DFT results

Ba₃Sc₂O₅Cl₂ in I4/mmm by r2SCAN => calculated band gap E_g 4.26 eV
Ca₆La₆O₃(BO₃)₈ in Cm by DD-r2SCANH with spin-orbit coupling => calculated band gap E_g 7.62 eV
Cs2BiBr5 in Pnma by HSE06 => calculated band gap E_g 3.88 eV
CuSeCN in P63mc by HSE06 => calculated band gap E_g 3.12 eV
ScNi2Pd2H4 in C2/m by r2SCAN => calculated band gap E_g 0.00 eV
monoclinic AgSCN by HSE06 => calculated band gap E_g 3.46 eV; vs measured: AgSCN (C2/c): band gap 3.4 eV (powder, nanostructure, diffuse reflectance)
ThC2 in I4/mmm by PBEsol => calculated band gap E_g 0.00 eV; vs measured: ThC2 (C2/c): band gap 0 eV (metallic, no gap)
CsNa₂As in Fm-3m by r2SCAN => calculated band gap E_g 1.21 eV